compound, space group, method, remark, net spin moment [μB per atom], measured
CuNi₃O₄, I4/mmm, r2SCAN+U, the magnetic order is undecided, 0.00, -
LaNb3O8, Amm2, r2SCAN, -, 0.00, -
Bi₈WMo₂TeO₂₄, P2₁, r2SCAN, -, 0.00, -
SrLaTiTaO₄N₂, P1, r2SCAN, -, 0.00, -
LuCu6Ta7O22, C2, r2SCAN+U, -, 0.00, -
NaGeBO3, P63, HSE06, -, 0.00, -
Gd₂C (digadolinium carbide), P-3m1, r2SCAN, -, 5.32, "Gd2C (anti-CdCl2-type layered rhombohedral, R-3m): saturation moment per atom 5.2 μB (single crystal, 2 K, vibrating sample magnetometry)"
Ni₃InGa₂, P-3m1, r2SCAN, -, 0.00, -
V3P2S, P63/mmc, PBEsol, -, 0.00, -
GdCoO₃, R-3c, r2SCAN, -, 0.00, -
ScVC₂, Pnma, r2SCAN, -, 0.00, -
PdPtBe4, Pmn21, r2SCAN, -, 0.00, -
SrNb₂O₄, Pbcm, r2SCAN, -, 0.00, -
Li₂Ta₃S₆, P6₃/mcm, r2SCAN, -, 0.00, -
Sc₅Ge₃, P6₃/mcm, r2SCAN, -, 0.00, -
MoO₂F₂ (molybdenum dioxydifluoride), R3c, r2SCAN, -, 0.00, -
KW3S3, P63/m, r2SCAN, -, 0.00, -
LiLuMg₂Cd₄Te₈, P3m1, r2SCAN, -, 0.00, -
In3Ga4, Pbcm, r2SCAN, -, 0.00, -
pyrochlore scandium pyrosilicate, -, r2SCAN+rVV10, -, 0.00, -
ZnGe₄Te₅, P3m1, HSEsol, -, 0.00, -
InWN₂, P-6m2, r2SCAN, -, 0.00, -
NiSnGe₂O₇, P1, r2SCAN+U, the magnetic order is undecided, 0.00, -
ordered Cd₀.₅Zn₀.₅SiAs₂, I-4, r2SCAN, -, 0.00, -
Ba₃MgCd₅As₆, P31m, HSE06+D3, -, 0.00, -
PdIBr, P42/n, r2SCAN, -, 0.00, -
LiGaTi₂O₆, C2/m, r2SCAN, -, 0.00, -
Zn6GaAlSb4Te5, P21, r2SCAN+rVV10, -, 0.00, -
BaEuF₄, I4₁/amd, r2SCAN, the magnetic order is undecided, 1.17, -
Ba7Bi3O2, I4/mmm, r2SCAN+rVV10, -, 0.00, -
RbCrTiV₂O₈, Cm, r2SCAN, -, 0.00, -
TlPrTe₂, R-3m, r2SCAN+rVV10, 4f moments left out, 0.00, -